Simulation summary

Formula & Space group & System & Theory & Remark & Result & lab value \\
\hline
SnAuBa & - & (100)-cut slab, around 10 Å in thickness, indices relative to the ordered structure's axes, outermost Sn exchanged for Ge & PBEsol & - & electronic density of states near the Fermi level (within about 0.2 eV) 0.474 states/eV per atom & - \\
D019 InNi$_3$ & - & Au atom occupying an In lattice site ($\mathrm{Au_{In}}$), 1 in every 6 substituted & WC & - & electronic density of states near the Fermi level (within about 0.4 eV) 1.233 states/eV per atom; spin polarization near the Fermi level -28.09 %; net magnetic moment of the simulation cell (spin only) 4.269 μ_B; highest spin magnetic moment among all atomic sites 0.263 μ_B & - \\
monoclinic SbVS$_4$ & C2/m & 2D form, 2L & rVV10 & doubtful: the cells may differ in a second way, such as a distortion that only some of them made, so their differences needn't come from the stated change & electron work function 5.84 eV & - \\
monoclinic Zn$_2$SSe & Pm & - & HSE06 & - & theoretical largest gap near E$_F$ 2.608 eV; theoretical occupied-unoccupied gap 2.608 eV & - \\
rhombohedral Cu$_2$AgNi(11$\bar{2}$0) surface & R3m & 6.6 Å thick film & r2SCAN & - & net magnetization 0.16 μB per atom & - \\
SnPd$_2$Ti & - & (110)-cut slab, approx. thickness 9 Å, Fe instead of the outermost Pd & MVS & doubtful & electronic density of states near the Fermi level (within about 0.2 eV) 0.623 states/eV per atom; spin polarization near the Fermi level -16.63 %; highest spin magnetic moment among all atomic sites 2.692 μ_B & - \\
SrMnSi & - & (100) film, about 10 Å thick (on the ordered crystal's own axes), with La for the outermost Sr & PBEsol+DMFT & - & max. long-lived d moment (PM state) 1.696 μ_B; largest unscreened (instantaneous) d-shell local moment 2.498 μ_B; quasiparticle mass renormalisation 2.737 & - \\
monoclinic Ga$_4$In$_4$As$_7$Sb & Pm & Mg atom occupying an In lattice site ($\mathrm{Mg_{In}}$) (site 4 of 4), 1 in every 8 substituted & LDA & doubtful: it includes the strain energy of another functional's geometry & energy of substitution -0.15 eV & - \\
tetragonal SnCs$_2$Cl$_2$I$_2$ & I4/mmm & - & PBEsol & - & theoretical band gap E$_g$ 1.32 eV & optical gap = 2.62 eV \\
trigonal Al$_6$CuPt$_3$ & P3m1 & - & PET-OMAD-S (machine-learned potential) & - & formation energy from the elements -0.79 eV/atom & - \\
B2 TcV & - & - & HSE12s & - & theoretical band gap E$_g$ 0.00 eV & - \\
Ni2Ge & P63/mmc & - & HISS & - & electronic density of states near the Fermi level (within about 0.4 eV) 0.354 states/eV per atom & - \\